Computed values

At the DFT-PBE level, zinc monoxide (under 2.5 GPa pressure) shows a calculated smallest direct gap of 0.911 eV. As measured, ZnO (wurtzite, P63mc) at ambient pressure has a band gap of 3.37 eV (bulk). According to DFT (r2SCAN), AlB3N4 (space group P-43m) has a calculated smallest direct gap of 4.161 eV. According to PBEsol+D3(BJ), rock-salt KCl (space group Fm-3m) has a calculated smallest direct gap of 5.451 eV. Measurements on it find an optical gap of 7.8 eV (lowest absorption peak). At the DFT-PBEsol level, α-gallium(III) fluoride (cell parameters taken from AlF3) shows a calculated smallest direct gap of 5.294 eV. Experiment gives unstrained GaF3 (R-3c) a band gap of 9.8 eV.